Calculated properties

CaC2-type YC$_2$, compare: mixture by DFT-LDA -> volume in LDA 13.13 Å³ per atom, formation energy in LDA -0.224 eV per atom [lab value: volume 13.95 Å³/atom (diffraction), formation enthalpy -27 kcal/mol (298 K)]